{"compound": "francium potassium chloride (FrK3Cl4)", "space_group": "Cmmm, No. 65", "method": "DFT-r2SCAN", "CBM effective mass [mₑ]": 0.43}
{"compound": "GaBr2Cl", "space_group": "P1, No. 1", "method": "r2SCAN+D3(BJ)", "softest optical mode frequency at q = 0 (negative if unstable) [cm-1]": 72.14}
{"compound": "W4Se3S3Te2", "space_group": "P1", "method": "rVV10", "remark": "doubtful: it relaxed to a cell whose proportions differ from the given one's by over 8%", "hole conductivity effective mass (directional harmonic mean) [mₑ]": 0.915, "isotropic shear modulus μ (Hill approximation) [GPa]": 31.28, "Young's modulus (Voigt–Reuss–Hill average) [GPa]": 77.79, "maximum phonon frequency at Γ (simulation cell) [cm-1]": 371.8, "enthalpy of mixing ΔH_mix from the Cm end members W2S3Te and W2Se3Te [meV/atom]": 10.09, "Poisson's ratio νH in the Hill approximation": 0.244}
{"compound": "Mg2Pd3Ga", "space_group": "P-3m1", "method": "PET-OMat-S (machine-learned potential)", "softest optical mode frequency at q = 0 (negative if unstable) [cm-1]": 91.20}
{"compound": "cuprite dicopper oxide", "system": "uniaxial strain ε = -3% along [110]", "method": "DFT-PBEsol", "E_strained − E_unstrained [meV/atom]": 0.531, "uniaxial stress σ (positive in tension) [GPa]": -0.466}
{"compound": "Tl3H2F", "space_group": "I4/mmm", "method": "DFT-HSE06", "remark": "doubtful: it relaxed to a cell whose proportions differ from the given one's by over 8%", "calculated minimum direct band gap [eV]": 1.390, "hole conductivity effective mass (directional harmonic mean) [mₑ]": 0.448}
{"compound": "Al5P2As2Bi", "space_group": "R3m", "system": "-1% biaxial strain in the (0001) plane", "method": "PET-OMAD-S (machine-learned potential)", "E_strained − E_unstrained [meV/atom]": 2.029, "mean in-plane normal stress in the tension-positive convention [GPa]": -1.416}
{"compound": "intermetallic ZrScRh10", "space_group": "C2/m, No. 12", "system": "uniaxial strain ε = -1.5% along [100]", "method": "PET-OMAD-S (machine-learned potential)", "E_strained − E_unstrained [meV/atom]": 2.479, "uniaxial stress σ (positive in tension) [GPa]": -3.709}
{"compound": "intermetallic RhCdIn", "space_group": "Imma, No. 74", "method": "MACE-MPA-0 (machine-learned potential)", "bulk modulus B [GPa]": 78}
{"compound": "Zr3S3SeTe2", "space_group": "Cm", "method": "r2SCAN+D3(BJ)", "mean distance between the zirconium site and the 6 closest atoms [Å]": 2.716}
{"compound": "calcium aluminum arsenide (CaAlAs)", "space_group": "I4/mmm, No. 139", "method": "PET-OMAD-S (machine-learned potential)", "atomic volume [Å^3/atom]": 20.8}
{"compound": "magnesium cadmium mercury telluride (MgCd2Hg2Te5)", "space_group": "R3m, No. 160", "system": "-1% isotropic strain within the (0001) plane", "method": "DFT-r2SCAN", "out-of-plane strain ε⊥ for the (0001) orientation [%]": 0.813}
{"compound": "Zr3SnO", "space_group": "Pm-3m", "method": "HISS", "softest optical mode frequency at q = 0 (negative if unstable) [cm-1]": 76.56}
{"compound": "Mg2TeSe", "space_group": "P4/mmm", "method": "DFT (LDA)", "remark": "doubtful", "low-frequency dielectric constant": 40.4}
{"compound": "Sn2MoS3Te3", "space_group": "P3m1", "method": "HSE12s", "calculated bandgap energy [eV]": 0.00}
{"compound": "CSi7", "space_group": "R3m", "method": "DFT-PBEsol", "D_calc [g/cm³]": 2.473, "mean NN distance [Å]": 2.179, "unit-cell parameter a [Å]": 3.653, "c lattice constant [Å]": 36.36, "mean distance between the carbon site and the 4 closest atoms [Å]": 2.110}
{"compound": "magnesium mercury tin phosphide (MgHgSn2P4)", "space_group": "I-4, No. 82", "method": "WC", "hole conductivity effective mass (directional harmonic mean) [mₑ]": 0.131}
{"compound": "intermetallic LaY2In", "space_group": "P4/mmm, No. 123", "method": "WC", "electronic DOS in a window of about ±0.2 eV centered on the Fermi energy [states/eV per atom]": 1.080, "average band velocity magnitude at EF [10⁵ m/s]": 2.763}
{"compound": "ordered HfS0.5Se1.5", "space_group": "P-1, No. 2", "experiment": "HfS0.5Se1.5 (alloy, P-3m1): band gap = 1.35 eV (300 K, optical absorption edge)", "method": "DFT-r2SCAN", "calculated bandgap energy [eV]": 0.82}
{"compound": "ZrMoSe2Te2", "space_group": "P2/m", "method": "r2SCAN+rVV10", "formation energy from the elements [eV atom⁻¹]": -0.77}
{"compound": "MnCo2Pd", "space_group": "P4mm", "method": "DFT-PBEsol", "D_calc [g/cm³]": 9.455, "mean NN distance [Å]": 2.471, "unit-cell parameter a [Å]": 2.699, "c lattice constant [Å]": 6.734, "mean distance between the manganese site and the 12 closest atoms [Å]": 2.630}
{"compound": "CdSnN2", "space_group": "R-3m", "method": "WC", "electronic DOS in a window of about ±0.2 eV centered on the Fermi energy [states/eV per atom]": 0.098}
{"compound": "ordered SrTe0.25Se0.75", "space_group": "R-3m, No. 166", "method": "DFT (LDA)", "hole conductivity effective mass (directional harmonic mean) [mₑ]": 0.445}
{"compound": "AuCuSn", "space_group": "I4/mmm", "method": "DFT (LDA)", "electronic DOS in a window of about ±0.2 eV centered on the Fermi energy [states/eV per atom]": 0.285}
{"compound": "intermetallic TiMoNiAl", "space_group": "F-43m, No. 216", "method": "PET-OMat-S (machine-learned potential)", "formation energy from the elements [eV atom⁻¹]": -0.22}
{"compound": "titanium nickel carbide (TiNiC)", "space_group": "P-62m, No. 189", "method": "DFT-PBEsol", "atomic volume [Å^3/atom]": 9.5}
{"compound": "mercury aluminum bismuth oxide (Hg2AlBiO6)", "space_group": "R3, No. 146", "system": "using the Cd2AlBiO6 cell parameters", "method": "MACE-MPA-0 (machine-learned potential)", "remark": "without LO-TO splitting", "highest phonon wavenumber at q = 0 (without LO–TO splitting) [cm-1]": 594}
{"compound": "Li2GaAlSe2S2", "space_group": "C2", "system": "on the lattice of Li2InAlSe2S2", "method": "DFT-HSE06", "mean NN distance [Å]": 2.387, "mean distance between the gallium site and the 4 closest atoms [Å]": 2.402}
{"compound": "niobium diarsenide", "space_group": "C2/m, No. 12", "system": "+1.5% biaxial strain in (001), no Poisson relaxation", "method": "DFT-PBEsol", "softest optical mode frequency at q = 0 (negative if unstable) [cm-1]": 127.9}
{"compound": "HfIr2Ga", "space_group": "I4/mmm", "system": "-2.4% biaxial strain in the (001) plane", "method": "DFT-r2SCAN", "softest optical mode frequency at q = 0 (negative if unstable) [cm-1]": 122.7}
{"compound": "copper manganese arsenide (CuMnAs)", "space_group": "P4/nmm, No. 129", "system": "-1% isotropic strain within the (001) plane", "method": "CHGNet 0.3.0 (machine-learned potential)", "remark": "not the ground state", "softest optical mode frequency at q = 0 (negative if unstable) [cm-1]": 57.52}
{"compound": "VPd", "space_group": "P4/mmm", "method": "DFT-PBEsol", "C13 [GPa]": 154.8, "C33 [GPa]": 358.1, "C44 [GPa]": 135.9, "direction-averaged ωp [eV]": 5.641, "ħω_p,ab [eV]": 5.659, "free-carrier plasma energy in the c direction [eV]": 5.604}